| Formula | Symmetry | Case | Method | Result | lab value |
|---|---|---|---|---|---|
| Y2Ni3Ir | R-3m | - | PBEsol | shear modulus 57 GPa; Young's modulus 153 GPa | - |
| Cd₃Te₂S | P3m1 | - | r2SCAN with independent particles and HSE06's gap, where absorption reaches 1 per μm | photon energy at which absorption reaches 1 per μm 1.14 eV | - |
| (101)-oriented NaNdBr₄ surface | P1̄ | - | r2SCAN+rVV10 | surface energy 0.32 J/m2 | - |
| Zn₂GeSiN₄ | Pmn2₁ | - | DD-RSH-CAM with spin-orbit coupling | calculated excess of the least direct gap over the band gap by DD-RSH-CAM 0.03 eV | - |
| Mn₃GeN | I4/mcm | - | G₀W₀@PBEsol | lifetime of electrons at 2 eV by G0W0 from PBEsol 2.8 fs; inelastic mean free path of electrons at 2 eV by G0W0 from PBEsol 0.6 nm; inelastic mean free path of electrons at 5 eV by G0W0 from PBEsol 0.9 nm; lifetime of holes at 2 eV by G0W0 from PBEsol 2.8 fs; inelastic mean free path of holes at 2 eV by G0W0 from PBEsol 0.5 nm; ratio of majority to minority electrons' paths at 2 eV by G0W0 from PBEsol 2.34 | - |
| MgZr(BO3)2 | R-3 | - | HSE06 | calculated least direct gap 6.16 eV | - |
| Mg₃V₂O₈ | R3̄m | - | HSE06 | lattice thermal conductivity in its best direction at 300 K by the Boltzmann equation in HSE06 8.38 W/(m K) | - |
| Sc5CO5 | C2/m | - | anisotropic Eliashberg theory in r2SCAN | superconducting temperature by anisotropic Eliashberg theory in r2SCAN 0.0 K | - |
| hcp Zn | P6₃/mmc | - | r2SCAN | density 7.57 g/cm³; energy above competing phases 0 meV/atom; cohesive energy 1.47 eV/atom; states at Fermi level 0.18 per eV per atom | density 7.15 g/cm³ (hcp), cohesive energy 1.35 eV per atom (hcp) |
| CsNO₃ | Pmmn | - | a learned potential, harmonic, on a structure that the potential relaxed and DFT didn't | lowest optical phonon at Γ (negative if imaginary) by a learned potential 45 cm⁻¹; highest phonon at Γ without the LO shift by a learned potential 1434 cm⁻¹; lowest phonon among the waves that double the cell (negative if imaginary) by a learned potential 29 cm⁻¹; most imaginary phonon (negative, or 0 if there is none) by a learned potential 0 cm⁻¹; top of the phonon spectrum by a learned potential 1479 cm⁻¹; mean phonon frequency by a learned potential 472 cm⁻¹ | - |
| NiTaO3 | P-1 | - | r2SCAN+U | volume 10.9 Å³/atom | - |
| A-site-ordered perovskite NdCu₃Fe₄O₁₂ | - | - | r2SCAN+U | highest vibration at Γ, without the longitudinal shift 594 cm⁻¹; share of the strongest infrared line in the strength of all 60 %; strength of the strongest infrared line 11749 km/mol per formula unit; strength per volume of all the infrared lines 96.75 km/mol per Å³; frequency of the strongest infrared line 481 cm⁻¹ | - |
| Zr₃Ni₃Sb₄ | I4̄3d | - | HSE06 | lattice thermal conductivity along a at 300 K by the Boltzmann equation in HSE06 4.52 W/(m K); lattice thermal conductivity along b at 300 K by the Boltzmann equation in HSE06 4.52 W/(m K); lattice thermal conductivity along c at 300 K by the Boltzmann equation in HSE06 4.52 W/(m K); free path beyond which half of the heat is carried at 300 K by the Boltzmann equation in HSE06 35.5 nm; mean lattice thermal conductivity with one isotope of each element at 300 K by the Boltzmann equation in HSE06 4.83 W/(m K); share of the heat-carrying phonons' scattering that is by four-phonon collisions at 300 K by the Boltzmann equation in HSE06 4.3 % | thermal conductivity 4.3 W/(m K) (polycrystal, 295 K, measured total thermal conductivity), thermal conductivity 4.588 W/(m K) (300 K) |
| (130)-oriented Y₃PdO surface | Cmcm | - | r2SCAN | surface energy 1.07 J/m2 | - |
| LaMg₂Ni₉ | R3̄m | - | r2SCAN, at 300 K with vibrations | volume at 300 K with vibrations by r2SCAN 13.57 Å³ per atom | - |
| Y₂MnO₄(AsO₄) | I4̄m2 | (100)-oriented surface | r2SCAN | surface energy 0.65 J/m2 | - |
| BaBiSe3 | P212121 | - | r2SCAN | bulk modulus 30 GPa | - |
| Tl2SnTeSe4 | I4/mcm | (100) surface | r2SCAN+rVV10 | ionization energy 5.15 eV | - |
| Cu₂FeF₉ | P3̄m1 | - | HSE06 | highest vibration at Γ, without the longitudinal shift, in HSE06 645 cm⁻¹; strength of the strongest infrared line in HSE06 3319 km/mol per formula unit; strength per volume of all the infrared lines in HSE06 39.44 km/mol per Å³; share of the strongest infrared line in the strength of all, in HSE06 52 %; frequency of the strongest infrared line in HSE06 531 cm⁻¹ | - |
| Ni₃Zn | Pm3̄m | - | r2SCAN | shear modulus 77 GPa; Young's modulus 203 GPa | - |
| RbCuTe₃ | P1̄ | - | HSE06 | calculated band gap 0.97 eV | - |
| CaF2-type NiSi₂ | - | - | r2SCAN | formation energy -0.35 eV/atom | formation enthalpy -87 kJ/mol |
| In7AlAs8 | F-43m | - | r2SCAN | electronic permittivity 11.97 | - |
| CsGdZnO3 | Cmcm | - | HSE06, on the structure from r2SCAN, of the electrons alone, at long wavelengths | birefringence 0.148; refractive index 1.822 | - |
| Ga₂Si₂O₇ | C2/c | - | r2SCAN+rVV10 | formation energy -2.62 eV/atom | - |
| Ge₃Te₄ | Fd3̄m | temperature: 300 | Boltzmann equation in r2SCAN+rVV10 | mean width of the phonons, as a share of their frequency, in r2SCAN with dispersion forces at 300 K 40.0 % | - |
| In4SbTe3 | I4/mmm | - | r2SCAN+rVV10, from the optical spectrum | plasma energy of the free electrons 6.20 eV | - |
| ε-Fe₃C | - | - | r2SCAN | density 7.33 g/cm³; energy above competing phases 149 meV/atom; cohesive energy 5.25 eV/atom; states at Fermi level 0.57 per eV per atom | Fe3C (cementite, Pnma): density 7.67 g/cm³ (300 K, powder X-ray diffraction) |
| orthorhombic Ca2Si | Pnma | - | evGW0 from r2SCAN | least direct gap by evGW0 0.99 eV | band gap 0.9 eV (298 K, from conductivity slope or optical absorption edge, not stated which) |
| BiInSe₃ | P2₁/m | - | HSE06 | calculated band gap 1.34 eV | BiInSe3 (alloy, R-3m): band gap 0.85 eV (film, optical) |
| AgZn2AlS4 | I-42m | start: r²SCAN, carriers: electrons | G₀W₀@r2SCAN, with spin-orbit coupling where it matters, at 300 K | density-of-states mass of the electrons by G0W0 0.21 mₑ | - |
| MnFeCo2 | P4/mmm | - | r2SCAN | bulk modulus 205 GPa | - |